First-principles data

We ran HSE06 on WRu2Zn (space group Fm-3m) (at 10 GPa) and found that its volume is 13.5 Å³/atom.
When chalcopyrite AgInS$_2$ (space group No. 122) is calculated with SCAN, the calculated band gap is 0.73 eV. As measured, it has a band gap of 1.9 eV (chalcopyrite, direct, at unspecified low temperature, electroreflectance).
When the Mn-Co-Ni compound MnCo$_2$Ni$_2$ (space group No. 12) is calculated with r²SCAN (remark: doubtful), the heat of formation is -0.04 eV atom⁻¹.
We ran r²SCAN on BaSrScNbO$_6$ (space group No. 8) and found that its calculated band gap is 3.38 eV.
We ran PBEsol on ZnHg4SSeTe3 (space group Cm) (remark: without LO-TO splitting) and found that its highest phonon wavenumber at q = 0 (without LO–TO splitting) is 243 1/cm.
When sodium molybdenum thallium fluoride (NaMoTl$_2$F$_6$) (space group No. 225) (-1% biaxial strain in the (111) plane) is calculated with r²SCAN, the volume is 15.8 Å³/atom. Measurements on unstrained NaMoTl2F6 (Fm-3m) find a volume of 16.17 Å³/atom (diffraction).
We ran SevenNet-0 (machine-learned potential) on the La-Ag-Pt-Zn compound LaAgPt$_2$Zn$_2$ (space group No. 66) and found that its volume is 18.9 Å³/atom.
We ran PBEsol+SOC on Sc2HfZnN (space group P4/mmm) (on the lattice of Sc2TiZnN) and found that its calculated band gap is 0.00 eV.
We ran r²SCAN on Y2Ag2Te (space group P-6m2) (on the lattice of Y2Cu2Te) (remark: without LO-TO splitting) and found that its highest phonon wavenumber at q = 0 (without LO–TO splitting) is 333 1/cm.
We ran HSE06 on MgHg4STe4 (space group I-4m2) (-0.75% biaxial strain in the (001) plane) and found that its volume is 32.8 Å³/atom.
We ran RS-DDH on chalcostibite CuSbS$_2$ (space group No. 62) (-1.6% uniaxial strain along [010]) and found that its calculated band gap is 1.60 eV. As measured, unstrained CuSbS2 (Pnma) has a band gap of 1.5 eV.
When Sn3SeS5 (space group P3m1) is calculated with rVV10 (remark: without LO-TO splitting), the highest phonon wavenumber at q = 0 (without LO–TO splitting) is 323 1/cm.
We ran PBEsol on magnesium cadmium zinc selenide (MgCdZnSe$_3$) (space group No. 44) (remark: doubtful) and found that its total (electronic + ionic) dielectric constant is 9.5.
When barium tungsten oxide (Ba$_2$WO$_5$) (space group No. 15) is calculated with r²SCAN, the volume is 16.4 Å³/atom.
We ran GW (G0W0@r2SCAN) on MgCN2 (space group R-3m) (+1.5% shear strain between [11-20] and [1-100]) and found that its calculated band gap is 6.52 eV.
When BeCu$_2$GeSe$_4$ (space group No. 121) is calculated with r²SCAN, the length of lattice vector a is 5.382 Å, the lattice parameter c is 11.21 Å, the density is 5.364 g/cm3, the average nearest-neighbor distance is 2.319 Å and the average nearest-neighbor distance around Cu (CN = 4) is 2.382 Å.
We ran PBEsol on the Ba-Sr-Ca compound BaSr$_2$Ca$_3$ (space group No. 123) (remark: without LO-TO splitting) and found that its highest phonon wavenumber at q = 0 (without LO–TO splitting) is 139 1/cm.
We ran PBEsol on Hg$_3$ZnS$_2$Te$_2$ (space group No. 25) (+1.2% biaxial strain in the (001) plane) and found that its lowest optical-branch frequency at the BZ center (negative for an imaginary mode) is 13.39 1/cm.
When the Sr-Cd-Zn-Sn compound SrCdZn$_2$Sn (space group No. 44) is calculated with r²SCAN, the heat of formation is -0.30 eV atom⁻¹.
We ran r2SCAN+D3(BJ) on calcium indium tin oxide (CaIn$_2$SnO$_6$) (space group No. 146) and found that its ⟨ε$_∞$⟩ is 4.059, its static refractive index n(0) averaged over directions is 2.015 and its refractive index difference n$_e$ − n$_o$ is -0.047.
We ran r²SCAN on tin telluride (Sn$_3$Te) (space group No. 123) and found that its direction-averaged ω$_p$ is 6.548 eV, its basal-plane Drude plasma energy ħω_p is 6.371 eV, its ħω_p,c is 6.888 eV, its directionally averaged resistivity–mean free path product is 14.11 10⁻¹⁶ Ω m², its bulk resistivity × MFP, basal plane is 14.91 10⁻¹⁶ Ω m² and its ρλ figure of merit for c-axis transport is 12.74 10⁻¹⁶ Ω m².
We ran revPBE0 on zirconium vanadium iodide (ZrVI$_6$) (space group No. 162) (remark: not the ground state) and found that its net spin moment is 0.38 μB per atom.
When Cu$_2$Al$_2$S$_3$O (space group No. 6) is calculated with r²SCAN, the heat of formation is -1.09 eV atom⁻¹.
When D022 NbAl$_3$ (space group No. 139) is calculated with PET-MAD-S 1.6 (machine-learned potential), the volume is 15.8 Å³/atom.
When Pt2AuZn3 (space group P4/mmm) (at 3 GPa) is calculated with HISS (remark: without LO-TO splitting), the highest phonon wavenumber at q = 0 (without LO–TO splitting) is 222 1/cm.
When tantalum tungsten silicide (Ta$_2$WSi$_6$) (space group No. 21) is calculated with r²SCAN, the length of lattice vector a is 4.708 Å, the b-axis length is 8.239 Å, the lattice parameter c is 6.518 Å, the density is 9.382 g/cm3 and the average nearest-neighbor distance is 2.547 Å.
We ran LDA (VWN) on the Sr-Ag-Au compound SrAg$_2$Au$_2$ (space group No. 139) and found that its density of states N(E) averaged over approximately E$_F$ ± 0.2 eV is 0.397 states/eV per atom.
We ran r²SCAN on the Ti-In-Sn compound Ti$_6$InSn (space group No. 200) and found that its density is 6.024 g/cm3, its average nearest-neighbor distance is 2.691 Å, its length of lattice vector a is 5.236 Å and its average distance from the Sn site to its 12 nearest neighbors is 2.928 Å.
We ran r²SCAN on the Li-Ga compound Li$_3$Ga (space group No. 225) and found that its density of states N(E) averaged over approximately E$_F$ ± 0.2 eV is 0.375 states/eV per atom and its mean Fermi speed is 8.585 10⁵ m/s.
We ran vdW-DF3-opt2 on KAlSe2 (space group C2) and found that its conduction-band effective mass is 0.29 m0.
We ran HSE06 on lithium tantalum oxide (LiTaO$_3$) (space group No. 12) and found that its calculated E$_g$ (direct) is 5.234 eV. In experiments on LiTaO3 (R3c), the smallest direct gap is 4.9 eV (298 K).
When zinc gallium silicide (ZnGa$_3$Si$_4$) (space group No. 44) is calculated with PBEsol, the density of states N(E) averaged over approximately E$_F$ ± 0.2 eV is 0.390 states/eV per atom.